Simulation summary

Q: What does DFT (LDA) give for a slab cut parallel to the (111) plane of Ir1 Si2 (about 10 Å thick, with Al for the outermost Si) (remark: doubtful)?
A: The work function φ is 4.27 eV.

Q: What does DFT-PBE give for the (11-20) surface of Cd2SSe [R-3m] (5.9 Å film)?
A: The work function φ is 4.94 eV.

Q: What does PBE+D3(BJ) give for a sheet of Cu2STe [P4mm] (3 layers) (remark: doubtful)?
A: The work function φ is 6.04 eV.

Measurements on ZrN (Fm-3m) find a work function of 3.9 eV.
Task: estimate the DFT-PBEsol result for the (110) surface of rock-salt ZrN [Fm-3m] (11.3 Å film).
Answer: work function φ 2.85 eV

Q: What does DFT-PBEsol give for the Fe6 Mn1(001) surface [C2/m] (21.6 Å film) (remark: doubtful)?
A: The work function φ is 4.58 eV.

Task: estimate the DFT-PBE result for the Ga2 La1 Ni1(100) surface [Cmmm] (4.3 Å film).
Answer: work function φ 3.39 eV

Task: estimate the DFT-PBE result for the As2 Co1 Ni1(11-20) surface [P-3m1] (9.0 Å film).
Answer: work function φ 4.97 eV

Q: What does DFT-PBEsol give for the D019 Ni3Sn(0001) surface (10.5 Å film)?
A: The work function φ is 4.81 eV.

Task: estimate the vdW-DF-C09 result for the Cu3 Ni2(001) surface [Immm] (18.6 Å film).
Answer: work function φ 4.77 eV

When MnO2 (β, P42/mnm) is measured, the work function is 5.38 eV (pyrolytic, high vacuum after heat treatment).
Task: estimate the DFT-PBEsol result for the (100) facet of pyrolusite (manganese(IV) oxide) (11.1 Å film) (remark: not the ground state).
Answer: work function φ 6.91 eV

Task: estimate the DFT-PBEsol result for a (111) film of Sn (about 8 Å thick, with Ge for the outermost Sn) (remark: doubtful).
Answer: work function φ 4.32 eV

Q: What does DFT (LDA) give for the Fe1 Ni2 Pt1(110) surface [Pmmm] (8.4 Å film)?
A: The work function φ is 5.39 eV.

Task: estimate the DFT-PBEsol result for the Fe1 S1 Te1(010) surface [Pmn2_1] (9.7 Å film) (remark: doubtful).
Answer: work function φ 4.89 eV

Q: What does RPBE give for the C4 Hf2 Nb1 Ta1(110) surface [P4/mmm] (11.4 Å film)?
A: The work function φ is 3.11 eV.

Q: What does DFT-PBE give for a slab cut parallel to the (110) plane of Au1 La1 (about 10 Å thick)?
A: The work function φ is 2.16 eV.

In the lab, TiN (Fm-3m) shows a work function of 3.75 eV.
Q: What does DFT-PBE give for the (001) surface of rock-salt TiN [Fm-3m] (6.4 Å film)?
A: The work function φ is 2.88 eV.

Q: What does WC give for the Co1 Ge3 Pd2 Ti3(010) surface [Amm2] (22.9 Å film)?
A: The work function φ is 3.71 eV.

Q: What does DFT-PBEsol give for the Nb1 O4 V1(100) surface [I-4m2] (5.8 Å film)?
A: The work function φ is 3.98 eV.

Experiment gives the (111) surface of Al (Fm-3m) a work function of 4.24 eV (fcc, (111) face).
Q: What does MS2 give for the face-centered cubic aluminium(111) surface (11.6 Å film)?
A: The work function φ is 4.06 eV.

Q: What does DFT-PBE give for the (001) facet of iridarsenite (iridium diarsenide) [P2_1/c] (8.5 Å film)?
A: The work function φ is 4.86 eV.

Task: estimate the DFT (r2SCAN) result for the Pb2 Se3 Sn1(100) surface [Immm] (6.4 Å film) (remark: doubtful).
Answer: work function φ 4.28 eV

Task: estimate the DFT-PBE result for the (11-20) surface of PdAu [P-6m2] (4.2 Å film).
Answer: work function φ 5.08 eV

Task: estimate the DFT-PBE result for a slab cut parallel to the (110) plane of In2 Se1 Te1 (about 9 Å thick ({100} on the underlying cubic axes), with Mn for the outermost In) (remark: doubtful).
Answer: work function φ 4.27 eV

Q: What does DFT (r2SCAN) give for the CrB-type calcium monosilicide(001) surface [Cmcm] (9.7 Å film)?
A: The work function φ is 3.48 eV.